CuAgCdSiSe2Te2 (space group Aem2); r²SCAN+D3(BJ) (remark: doubtful: it includes the strain energy of another functional's geometry); energy relative to the ordered C2 structure: 6.059 meV per atom
Sc2Si4O11 (space group P-1), +0.8% uniaxial strain along [100]; rev-vdW-DF2; effective mass of electrons: 1.22 mₑ
InCuSSe (space group C2/m); DFT (PBEsol); calculated band gap: 0.00 eV [experiment: InCuSSe (I-42d): band gap = 1.25 eV (powder, diffuse reflectance)]
CuGa2PS2 (space group I-4m2), +4.5% uniaxial strain along [001], other dimensions held; AM05; effective mass of electrons: 0.10 mₑ
AgRh<sub>3</sub>Ir<sub>2</sub> (space group P3m1, no. 156); PET-OMat-S (machine-learned potential); isotropic shear modulus μ (Hill approximation): 85.51 GPa; Hill Young's modulus E<sub>H</sub>: 227.2 GPa; elastic stiffness constant C<sub>11</sub>: 393.0 GPa; elastic stiffness constant C<sub>12</sub>: 152.6 GPa; elastic stiffness constant C<sub>13</sub>: 137.5 GPa; elastic stiffness constant C<sub>33</sub>: 354.2 GPa
AlIn<sub>3</sub>N<sub>2</sub>As<sub>2</sub> (space group P3m1, no. 156); PBEsol+D3(BJ); calculated band gap: 0.00 eV
SrMg2La (space group Fm-3m); DFT (r2SCAN) (remark: without LO-TO splitting); highest-frequency Γ mode without LO–TO splitting: 189 cm-1
C<sub>20</sub>H<sub>17</sub>ClN<sub>2</sub>O<sub>4</sub> (space group P1, no. 1), pressure: 2 GPa; optB88-vdW (remark: doubtful); effective mass of electrons: 5.36 mₑ